Computed values

When ScIn2GaO6 [No. 187] is calculated with r2SCAN (remark: doubtful), the harmonic average of the effective mass of holes over crystal directions is 1.790 m_0.
When SrLaPd6Au4 [No. 71] is calculated with PBEsol, the Hill-averaged shear modulus G_H is 54.40 GPa, the Hill-averaged Young's modulus is 143.7 GPa, the highest Γ-point phonon frequency of the simulation cell is 240.0 cm-1, the ΔH_mix relative to SrPd3Au2 (P6/mmm) and LaPd3Au2 (P6/mmm) is -5.468 meV per atom, the Poisson's ratio ν_H in the Hill approximation is 0.320 and the longitudinal wave velocity of the polycrystalline aggregate is 4.137 km s⁻¹.
We ran PBEsol on LaIrCuZn [No. 160] (at the lattice parameters of SrIrCuZn) and found that its wavenumber of the lowest-lying optical phonon at the Brillouin zone centre (negative if imaginary) is 61.41 cm-1.
We ran LDA on stannite Ag2CdSnS4 and found that its heat of formation is -0.40 eV/atom. Experiment gives Ag2CdSnS4 (phase not stated) a formation enthalpy of -383.3 kJ/mol (298 K).
When TiAg2 [Cmcm] is calculated with r2SCAN (remark: not the ground state), the atomic volume is 16.8 Å3/atom.
We ran r2SCAN on orthorhombic LiMgN and found that its a is 7.128 angstrom, its unit-cell edge length b is 3.476 angstrom, its lattice parameter c is 4.982 angstrom, its crystallographic density D_x is 2.435 g/cc and its average distance from each atom to its closest neighbor is 2.099 angstrom. In the lab, LiMgN (Pnma) shows a = 7.159, b = 3.507, c = 5.014 Å (powder, on the paper's own axes). In the lab, LiMgN (antifluorite type) shows a density of 2.41 g/cm³.
We ran HSE06 on Ga2GeSe [No. 122] (pressure: 2 GPa) and found that its a is 5.689 angstrom, its lattice parameter c is 11.50 angstrom, its crystallographic density D_x is 5.192 g/cc, its average distance from each atom to its closest neighbor is 2.442 angstrom, its minimum first-shell distance around Se is 2.539 angstrom and its maximum distance from Se to its first-shell neighbors is 2.539 angstrom.
We ran r2SCAN on AgZnAsO4 [I-4] and found that its atomic volume is 14.6 Å3/atom.